orthorhombic SiSe2, As atom occupying a Si lattice site (AsSi) by r²SCAN+rVV10, against HSE06's band edges → position of the defect's donor level below E_CBM 1.92 eV, EA − EV 1.48 eV, depth ΔE of the deepest defect level from the closer of Ec and Ev 1.14 eV
SrCu2O2 (space group I41/amd) by r²SCAN → ε∞ (r2SCAN) 5.56
CrB-type PrNi by r²SCAN → atomic volume 22.3 Å^3/atom; vs experiment: volume = 22.06 Å³/atom (diffraction)
CuTaO3 (space group R-3c) by r²SCAN → density ρ 8.83 g/cm³, E_hull (compound itself excluded from the hull) 84 meV atom⁻¹, cohesive energy (E_coh) 6.31 eV/atom
Mg2CdZnO4 (space group I-42m) by r²SCAN → ε∞ (r2SCAN) 3.68
Dy4Cu3Ga (space group R-3m) by r²SCAN → density ρ 9.04 g/cm³, E_hull (compound itself excluded from the hull) 31 meV atom⁻¹, electronic density of states at the Fermi level N(EF) 0.55 per eV per atom
Ag24VSb7S32 (space group Cm) by r²SCANh → net spin moment 0.00 μ_B/atom
Bi7PdSb24S48 (space group P1) by r²SCAN+rVV10 → formation enthalpy -0.31 eV/atom
ZnWF6 (space group R-3) by r²SCAN (remark: the magnetic order is undecided) → net spin moment 0.00 μ_B/atom
BaGaGe (space group P-6m2) by r²SCAN → density ρ 5.59 g/cm³, E_hull (compound itself excluded from the hull) 9 meV atom⁻¹, cohesive energy (E_coh) 3.56 eV/atom, electronic density of states at the Fermi level N(EF) 0.42 per eV per atom
ZrTi5C3 (space group C2/m), dilute solid solution of tungsten by r²SCAN → solution energy of W 0.11 eV, tungsten solution energy E_sol at saturation 0.32 eV, volume change per W solute atom -8.6 Å3
BaMgSn2 (space group Pnma) by r²SCAN → bulk elastic modulus 36 GPa